In experiments on Pt2Ge (P-62m), a = 6.67, c = 3.52 Å (C22). With PBE0, we obtain for Fe2P-type Pt2Ge an a-axis length of 6.695 angstrom and a lattice parameter c of 3.546 angstrom.
In experiments on TmPt3 (Pm-3m), the volume is 16.48 Å³/atom (diffraction). With r2SCAN+D4, we obtain for L12 TmPt3 a mean atomic volume of 16.5 Å3/atom.
Experimentally, CsGeI3 (R3m) has a volume of 42.79 Å³/atom (293 K, diffraction). With LAK, we obtain for rhombohedral CsGeI3 [R3m, rhombohedral] a mean atomic volume of 46.9 Å3/atom.
As measured, Y2Mo4O15 (P21/c) has a band gap of 3.5 eV (monoclinic, powder, UV-vis diffuse reflectance). With r2SCANh, we obtain for monoclinic Y2Mo4O15 [P21/c, monoclinic] (geometry: r2SCAN) a calculated energy gap of 4.58 eV.
When GaAsO4 (P3121) is measured, a = 4.986, c = 11.375 Å (α-quartz structure, 173 K, diffraction). Calculations on alpha-quartz-type GaAsO4 with BLYP yield an a-axis length of 5.198 angstrom and a lattice parameter c of 11.742 angstrom.
In the lab, MnSi (P213) shows a volume of 11.82 Å³/atom (diffraction). With vdW-DF3-opt2, we obtain for FeSi-type MnSi a mean atomic volume of 11.4 Å3/atom.
Calculations on monoclinic Li2WO3(TeO3) [P21/c, monoclinic] with r2SCAN0 yield an a-axis length of 5.363 angstrom, a length of lattice vector b of 12.899 angstrom, a lattice parameter c of 8.450 angstrom and an angle β between lattice vectors a and c of 124.82 °.
In the lab, Ir (Fm-3m) shows a Young's modulus of 517 GPa (fcc, 293 K, static), a C11 of 580 GPa (single crystal, 300 K), a C12 of 242 GPa (single crystal, 300 K) and a C44 of 256 GPa (fcc, 298 K). With r²SCAN, we obtain for fcc Ir [Fm-3m, cubic] a polycrystalline Young's modulus E of 594 GPa, a C11 of 637 GPa, a C12 of 253 GPa, a C13 of 253 GPa, a C33 of 637 GPa and a C44 of 278 GPa.
Calculations on sillenite Bi12TiO20 with optB86b-vdW yield a formation energy from the elements of -1.52 eV atom⁻¹.
Experiment gives GaTe (C2/m) a Debye temperature of 158 K (monoclinic). Calculations on monoclinic GaTe [C2/m] with optB86b-vdW yield a longitudinal elastic wave velocity of 2.84 km/s, a transverse sound velocity of 1.65 km/s and a Debye temperature TD of 166 K.
Experiment gives LiEuPSe4 (Ama2) a = 10.559, b = 10.415, c = 6.492 Å (crystal structure refinement, on the paper's own axes). Calculations on orthorhombic LiEuPSe4 [Ama2, orthorhombic] with revPBE yield an a-axis length of 9.375 angstrom, a length of lattice vector b of 10.307 angstrom and a lattice parameter c of 8.655 angstrom.
Calculations on monoclinic CaSnSiO5 [C2/c, monoclinic] with B3LYP yield a formation energy from the elements of -2.67 eV atom⁻¹.